Calculated properties

| Formula | Case | expt. | Method | Result |
|---|---|---|---|---|
| modderite (cobalt arsenide) | - | volume = 13.52 Å³/atom (diffraction) | PBE | volume 13.6 Å³ per atom |
| BiBr3 | Ti substituting for Bi in a sheet, 12.5% Ti | - | PBE | ionization potential 5.10 eV |